DFT results

When the In₀.₅Al₀.₁₈₇₅Ga₀.₃₁₂₅As/GaAsSb (Sb content 93.75%) heterojunction (substrate: InP(001)) is calculated with HSE06 + SOC, the conduction-band offset (GaAs₀.₀₆₂₅Sb₀.₉₃₇₅ minus In₀.₅Al₀.₁₈₇₅Ga₀.₃₁₂₅As) is 0.649 eV, the valence-band offset (In₀.₅Al₀.₁₈₇₅Ga₀.₃₁₂₅As minus GaAs₀.₀₆₂₅Sb₀.₉₃₇₅) is -0.891 eV, the calculated band gap Eg of In₀.₅Al₀.₁₈₇₅Ga₀.₃₁₂₅As is 0.931 eV and the calculated band gap Eg of GaAs₀.₀₆₂₅Sb₀.₉₃₇₅ is 0.688 eV.
We ran r²SCAN+rVV10 on Ni₃Se₂(011̄2) [R32] on NiSi(111) [Pnma] and found that its shortest distance across the interface is 2.18 Å.
We ran HSE06 + SOC on the SiGe (Ge content 96.875%)/GaAsSb (Sb content 25%) heterojunction (substrate: Ge(110)) (remark: this method failed a lab check: barrier for electrons) and found that its conduction-band offset (GaAs₀.₇₅Sb₀.₂₅ minus Si₀.₀₃₁₂₅Ge₀.₉₆₈₇₅) is 0.0572 eV.
When ThNi₂(0001) [P6/mmm] on SrO(100) [Fm3̄m], coincidence cell 2 is calculated with r²SCAN+rVV10, the shortest distance across the interface is 1.93 Å and the interfacial dipole is 3.09 eV.
We ran a dielectric-dependent hybrid + SOC on the PbTiO₃/NaTa₀.₅Sb₀.₅O₃ heterojunction (substrate: NaSbO₃(001)) (remark: this method failed a lab check: barrier for electrons) and found that its conduction-band offset (NaTa₀.₅Sb₀.₅O₃ minus PbTiO₃) is 1.23 eV.
When Ni(111) bonded to YAlO₃(100) (orthorhombic perovskite type) is calculated with r²SCAN+rVV10 (remark: this method failed a lab check: a work of adhesion's change between two substrates), the W_sep is 1.50 J/m^2, the Wad (capped at 2γ_metal) is 1.50 J/m^2 and the angle of contact is 113 degrees.
We ran r²SCAN+rVV10 with HSE06 band edges on Fm-3m Cu(111) on R-3m Ba3V2O8(0001) (remark: this method failed a lab check: a barrier's change between two metals on one substrate) and found that its n-type barrier height is 3.41 eV and its p-type barrier height is 1.93 eV.
We ran a dielectric-dependent hybrid + SOC on the β-(Al₀.₁₂₅Ga₀.₈₇₅)₂O₃/β-AlIn₀.₂₅Ga₀.₇₅O₃ heterojunction (substrate: β-AlIn₀.₂₅Ga₀.₇₅O₃(001)) (remark: this method failed a lab check: barrier for holes) and found that its valence-band offset (β-(Al0.125Ga0.875)2O3 minus β-AlIn0.25Ga0.75O3) is 0.144 eV.
When Pnma CaSnO3(001) on Pm-3m BaSnO3(110) is calculated with r²SCAN+rVV10, the W_sep is 3.12 J/m^2, the shortest distance across the interface is 2.04 Å and the interfacial dipole is -0.0253 eV.
We ran r²SCAN+rVV10 on I-42d AgAlTe2(101) on R-3m LiCoO2(0001) and found that its W_sep is 0.470 J/m^2, its shortest distance across the interface is 2.43 Å and its interfacial dipole is 1.62 eV.
When hexagonal BeNaAs in P6₃/mmc is calculated with r2SCAN, the mean atomic volume is 19 Å^3/atom. Experiment gives it a volume of 18.85 Å³/atom (diffraction).
We ran r²SCAN+rVV10 with HSE06 band edges on the CaTiO₃(010) [Pnma]/HfO₂(100) [P4₂/nmc] interface and found that its valence-band offset (CaTiO₃ minus HfO₂) is 0.419 eV and its conduction-band offset (CaTiO₃ minus HfO₂) is -1.96 eV.
When Ni₃Sn₄(100) [C2/m] on HfN(100) [Fm3̄m] is calculated with r²SCAN+rVV10, the W_sep is 2.90 J/m^2, the shortest distance across the interface is 1.90 Å and the contact potential difference Φ(Ni₃Sn₄) − Φ(HfN) is 2.10 eV.
When the MoTeS/WSSe vdW heterojunction is calculated with r²SCAN+rVV10, the binding energy per unit area is 18.0 meV/Å², the interlayer distance is 3.44 Å and the interfacial dipole is 0.124 eV.
We ran r²SCAN+rVV10 with HSE06 band edges on the LiBr(100) [Fm3̄m]/LaN(100) [Fm3̄m] interface and found that its valence-band offset (LiBr minus LaN) is -1.64 eV and its conduction-band offset (LiBr minus LaN) is 3.85 eV.
We ran r²SCAN+rVV10 on Pm-3m TiIr3(100) on P63mc GaN(11-20) (remark: this method failed a lab check: work of separation) and found that its W_sep is 3.93 J/m^2.
When β-cristobalite SiO₂ in Fd3̄m is calculated with r2SCAN, the total magnetic moment per atom is 0.0 μ_B/atom.
We ran r²SCAN+rVV10 with HSE06 band edges on Li₂Te(110) [Fm3̄m] contacted by IrO₂(100) [P4₂/mnm], coincidence cell 2 (remark: this method failed a lab check: a barrier's change between two metals on one substrate) and found that its n-type barrier height is 2.26 eV and its p-type barrier height is 0.663 eV.
We ran r²SCAN+rVV10 on P63mc AlN(10-10) on Cm InGa3N4(010) [wurtzite (11-20)] and found that its W_sep is 2.08 J/m^2, its shortest distance across the interface is 1.93 Å and its interfacial dipole is -0.0458 eV.
We ran r²SCAN+rVV10 with HSE06 band edges on GaN(101̄0) [P6₃mc] contacted by In(001) [I4/mmm] (remark: this method failed a lab check: a barrier's change between two metals on one substrate) and found that its n-type barrier height is 1.30 eV and its p-type barrier height is 1.90 eV.
When Au₃Sr in contact with amorphous ZrO₂ is calculated with r2SCAN (remark: a learned potential made the glass; this method failed a lab check: effective work function on HfO₂), the metal gate effective work function is 3.76 eV.
We ran r²SCAN+rVV10 on LiF(100) [Fm3̄m] on BaZrO₃(100) [Pm3̄m] and found that its W_sep is 0.651 J/m^2, its shortest distance across the interface is 2.14 Å and its interfacial dipole is -0.507 eV.
When BN(0001) [P6₃/mmc] on GeTe(100) [Fm3̄m] is calculated with r²SCAN+rVV10, the W_sep is 0.344 J/m^2, the shortest distance across the interface is 3.60 Å and the interfacial dipole is -0.291 eV.
We ran r²SCAN+rVV10 on FeCo(110) [Pm3̄m] on CaSnO₃(001) [Pnma] and found that its shortest distance across the interface is 1.95 Å and its interfacial dipole is 1.26 eV.